Computed values

InGaN₂ (P4̄m2), Ga-site Co, -2% (001) epitaxial strain, dopant fraction 1/8
functional: PBE
remark: doubtful
ΔE_sub: 2.72 eV

orthorhombic germanium(II) selenide, ultrathin sheet, 2-layer
functional: r2SCAN
ionisation energy: 4.68 eV
measured: GeSe (orthorhombic (GeS-type, Pnma)): ionisation energy = 5.47 eV (photoemission)

cubic CsO4Cl (F-43m), (001) surface, 8.1 Å film
functional: PBE
electron affinity χ: 1.70 eV

yttrium platinum antimonide (YPtSb) (F4̄3m)
functional: PBEsol
formation energy: -1.23 eV atom⁻¹

In₂AlGaAsSb₃ (Amm2)
functional: MACE-MPA-0 (machine-learned potential)
polycrystalline shear modulus in the Voigt-Reuss-Hill approximation: 21.04 GPa
polycrystalline Young's modulus (Hill): 54.82 GPa
maximum zone-centre vibrational frequency of the computational cell: 301.5 1/cm
E_mix (ref. In₂Ga₂AsSb₃ and In₂Al₂AsSb₃, both Amm2): 6.996 meV atom⁻¹
Voigt-Reuss-Hill Poisson ratio ν_VRH: 0.302
Vickers hardness predicted by an empirical model: 3.178 GPa

ZrTiSi2 (Pmn21), (010) surface, 6.8 Å film
functional: PBE
specific surface energy: 2.37 J m-2

Si₃C₂Ge (P3m1), (112̄0)-oriented surface, 9.8 Å slab
functional: PBEsol
mean NN distance: 1.930 angstrom
distance between the top and bottom atomic planes of the slab: 9.894 angstrom
shortest nearest-neighbor distance: 1.364 angstrom

α-cristobalite silicon(IV) oxide (P4₁2₁2), (100)-oriented surface, 7.6 Å slab
functional: PBE
mean NN distance: 1.628 angstrom
distance between the top and bottom atomic planes of the slab: 4.601 angstrom
shortest nearest-neighbor distance: 1.622 angstrom

Ti₂Pt₆Si₇Ge (P1), near configuration
functional: PBE
average DOS within approximately ±0.4 eV of the Fermi level: 0.506 states/eV per atom
defect–defect interaction energy (negative if attractive): -0.047 eV

MnP-type nickel monogermanide, (010)-oriented surface, 6.9 Å slab
functional: PBEsol
specific surface energy: 1.72 J m-2

GST-124 (GeSb₂Te₄) (R3m), ultrathin sheet, 1 layer thick
functional: rev-vdW-DF2
mean NN distance: 2.981 angstrom
z_max − z_min of the atomic positions: 11.10 angstrom
lattice parameter along the a axis: 4.244 angstrom

BaAgO₂, (001)-oriented film, thickness t ≈ 9 Å (ordered-cell indices), Mg substitution at the outermost Ba sites
functional: PBE+D3(BJ)
electron affinity χ: 4.54 eV